| formula | symmetry | system | theory | remark | result | lab value |
|---|---|---|---|---|---|---|
| Ga2AlBSb4 | R3m | - | DFT-PBEsol | - | average DOS within approximately ±0.2 eV of the Fermi level 0.040 states/eV per atom | - |
| B2 NiMn | Pm-3m | +2% biaxial strain in the (001) plane | DFT-PBEsol | - | volume per atom 11.9 Å³ per atom | unstrained NiMn (Pm-3m): volume 13.23 Å³/atom (diffraction) |
| BiSb$_{3}$SeTe$_{5}$ | Cm, monoclinic | - | HSE06@PBE | doubtful: the gap is so narrow that the bands may be crossed or inverted | calculated min. direct gap 0.027 eV | - |
| MnCdSb$_{2}$S$_{2}$ | Pm, monoclinic | - | SevenNet-l3i5 (machine-learned potential) | - | modulus of rigidity (Hill average) 15.84 GPa; E$_{Hill}$ 40.55 GPa; ν$_{H}$ 0.280; longitudinal acoustic velocity (polycrystalline average) 2.958 km s⁻¹; transverse elastic wave velocity in the polycrystal 1.635 km s⁻¹; Debye temperature (elastic) 193.0 K | - |
| PtCo$_{2}$Ge$_{6}$ | Immm, orthorhombic | - | PET-OMat-S (machine-learned potential) | - | modulus of rigidity (Hill average) 27.99 GPa; E$_{Hill}$ 77.84 GPa | - |
| HfTiVN$_{3}$ | P3m1, trigonal | - | AM05 | - | volume per atom 9.8 Å³ per atom | - |
| willemite-II Si$_{3}$N$_{4}$ | I$\bar{4}$3d, cubic | - | RPBE | doubtful | m$_{e}$* 0.83 mₑ | Si3N4 (amorphous): electron mass 0.5 m_e (film, approximate value) |
| V$_{5}$B$_{2}$Si T2 phase | - | +2% uniaxial strain along [110] | DFT-r2SCAN | - | mean transverse strain ε$_{trans}$ -0.412 % | - |
| Cd4Zn2S5Te | P3m1 | at 0.5 GPa | PBE0+D4 | - | calculated band gap 1.78 eV | - |
| AgTaO$_{3}$ | Pm$\bar{3}$m, cubic | - | DFT-PBE | - | volume per atom 12.8 Å³ per atom | AgTaO3 (R3c): volume 12.10 Å³/atom (diffraction) |
| NaCuSe | P4/nmm, tetragonal | - | PET-MAD-S 1.6+D3(BJ) (machine-learned potential) | without LO-TO splitting | ω$_{max}$(Γ) 198 cm⁻¹ | - |
| AgCuSe | Cmcm, orthorhombic | at 10 GPa | DFT (LDA) | - | volume per atom 14.5 Å³ per atom | AgCuSe (Pmmn) at ambient pressure: volume 17.57 Å³/atom (diffraction) |
| cubic Laves phase CaAl$_{2}$ | - | - | TPSS | - | average DOS within approximately ±0.2 eV of the Fermi level 0.465 states/eV per atom | - |
| TaNbV | Imma | -0.75% biaxial strain in the (001) plane | DFT-PBE | - | a 5.158 Å; unit cell dimension b 5.266 Å; lattice constant c 7.418 Å; mass per unit volume 10.71 g/cc; mean nearest-neighbour (NN) spacing 2.743 Å; shortest V–neighbor distance in the first coordination shell 2.579 Å | - |
| rhombohedral BiAlO3 | R3c | -2.25% biaxial strain in the (0001) plane | DFT-PBEsol | - | harmonic average of the effective mass of holes over crystal directions 1.644 mₑ; energy difference ΔE with respect to the unstrained lattice 15.41 meV atom⁻¹; mean in-plane stress (negative in compression) -9.935 GPa | - |
| NbW2ZrSe8 | P3m1 | - | DFT-PBE | - | average DOS within approximately ±0.4 eV of the Fermi level 0.332 states/eV per atom | - |